First-principles data

crystal	space group	method	atomic volume [Å3/atom]	measured
LaZrNO2	I212121	r²SCAN	14	-
KRbLiHgF6	P4/nmm	PBEsol	15	-
Pb3Hf2S7	I4/mmm	PET-OMat-S (machine-learned potential)	25	-
RbAlPH	P63mc	r²SCAN	22	-
AgAlSe2	P42/m	OFR2	28	AgAlSe2 (I-42d): volume = 23.83 Å³/atom (diffraction)
Zr6FeIn5	Immm	r²SCAN	21	-
MgAgHg2Te4	Ama2	HSE06	34	-
GaB4As3PSb	P1	HSE06	15	-